- MnGeO₃ (C2/m): r2SCAN+U largest site-resolved magnetic moment 3.93 μ_B, magnetization 0.00 T, energy of the lowest non-ferromagnetic order relative to the ferromagnetic state -119 meV per magnetic atom; vs lab value: MnGeO3 (orthorhombic, Pbca): ordered moment 4.27 μB (for Mn, 1.1 K, Mn II site)
- Ag₃KCs₂Sb₂ (R-3m): DFT (r2SCAN) calculated energy gap 1.62 eV
- ordered Zr₃Cd₀.₅Zn₀.₅ (P4/mmm): DFT-PBEsol ΔHf -0.09 eV atom⁻¹
- Fe2OBr2F (P-1): r2SCAN+rVV10 largest site-resolved magnetic moment 3.45 μ_B, magnetization 0.00 T, energy of the lowest non-ferromagnetic order relative to the ferromagnetic state -161 meV per magnetic atom
- NiLiSi (P4/nmm): DFT (r2SCAN) ΔHf -0.36 eV atom⁻¹
- NpCu2Si2 (I4/mmm): DFT (r2SCAN) (remark: the magnetic order is undecided) largest site-resolved magnetic moment 3.60 μ_B, magnetization 0.57 T, magnitude of the spin polarisation P at the Fermi energy 38 %, energy of the lowest non-ferromagnetic order relative to the ferromagnetic state 2 meV per magnetic atom; vs lab value: ordered moment 2 μB (ThCr2Si2 type, for Np)
- MgBe4CN2 (R-3m): hybrid DFT (HSE06) calculated lowest direct bandgap 5.31 eV
- Ca₂NCl (R-3m): hybrid DFT (HSE06) volume per atom 19.1 Å³/atom
- IrRuNa₂O₆ (R-3): r2SCAN+rVV10 volume per atom 12.2 Å³/atom
- BeFe (Pm-3m), spin-paired calculation: DFT (r2SCAN) density ρ 6.22 g/cc, atomisation energy per atom 3.96 eV atom⁻¹, N(EF) 1.577 per eV per atom
- Rb2AgSbCl6 (Fm-3m): hybrid DFT (HSE06) calculated lowest direct bandgap 3.25 eV
- inverse spinel Mn₂NiO₄ (Imma), start: HSE06: G₀W₀@HSE06 bandgap from single-shot GW on top of HSE06 1.81 eV, spin-conserving Eg^dir (G0W0/HSE06) 2.07 eV, splitting between majority- and minority-spin conduction band edges in HSE06-based G0W0 0.92 eV, energy separation between spin-up and spin-down valence band maxima from one-shot GW on HSE06 0.38 eV
- Al₂Fe₃Ag₅S₁₀ (Pm): DFT (r2SCAN) volume per atom 21.0 Å³/atom
- PtUAs (P6₃/mmc): DFT (r2SCAN) density ρ 13.41 g/cc, atomisation energy per atom 5.68 eV atom⁻¹, N(EF) 0.702 per eV per atom
- La3SmAl2 (P21/m): the Hubbard-I limit (on PBEsol, with multiplets scaled to measurement) unoccupied 4f level position (EF = 0) 0.55 eV, rare-earth valence (Hubbard-I) 3
- Tc₂MnO₈ (C2/c): hybrid DFT (HSE06) calculated lowest direct bandgap 2.72 eV